1. Tl2Te (thallium telluride) in C2/c: revPBE (remark: it relaxed far from the starting structure) volume per atom 39.7 A^3/atom; vs expt.: volume = 32.68 Å³/atom (293 K, diffraction)
2. OsSe2 (osmium selenide) in Pa-3: vdW-DF3-opt2 volume per atom 17.9 A^3/atom; vs expt.: volume = 17.52 Å³/atom (diffraction)
3. perovskite KMgF3 in Pm-3m: r2SCANh volume per atom 12.5 A^3/atom; vs expt.: volume = 12.67 Å³/atom (diffraction)
4. CsErZnSe3 (cesium erbium zinc selenide) in Cmcm: rVV10 volume per atom 30.1 A^3/atom; vs expt.: volume = 29.45 Å³/atom (153 K, diffraction)
5. La3Ni intermetallic in Pnma: r2SCANh volume per atom 31.3 A^3/atom
6. SrAuSi3 in I4mm: MS2 volume per atom 19.1 A^3/atom
7. Fe3Al2Si4 in Cmcm: PBE volume per atom 12.5 A^3/atom; vs expt.: volume = 12.81 Å³/atom (293 K, diffraction)
8. B2 PdSc: B3LYP volume per atom 18.5 A^3/atom; vs expt.: volume = 17.69 Å³/atom (diffraction)
9. CeSi (cerium silicide) in Pnma: MS2 volume per atom 23.8 A^3/atom; vs expt.: volume = 24.42 Å³/atom (diffraction)
10. PdIn in Pm-3m: revPBE+D3 volume per atom 17.0 A^3/atom
11. MgCu2 in Fd-3m: PET-OMat (a learned potential that was trained on PBE), at its own relaxed structure and not DFT's volume per atom 14.4 A^3/atom; vs expt.: volume = 14.42 Å³/atom (diffraction)
12. LaNiC2 in Amm2: PBE volume per atom 14.0 A^3/atom